Calculated properties

We ran r2SCAN+SOC on In2 Ti2 Zn1 Zr1 in I4/mmm and found that its volume is 18.7 Å³ per atom.

We ran BEEF-vdW on Fr3LuF6 in I4/m and found that its volume is 26.6 Å³ per atom.

When Ga1 N1 in R3m ((0001) biaxial strain, ε = -0.8%) is calculated with PET-MAD-S 1.6 (machine-learned potential), the volume is 11.2 Å³ per atom. Experimentally, unstrained Ga1 N1 (P63mc) has a volume of 11.52 Å³/atom (diffraction).

We ran vdW-DF-cx on Ge (at p = 3 GPa) and found that its volume is 22.0 Å³ per atom. When Ge (Fd-3m) at ambient pressure is measured, the volume is 22.64 Å³/atom (298 K, diffraction).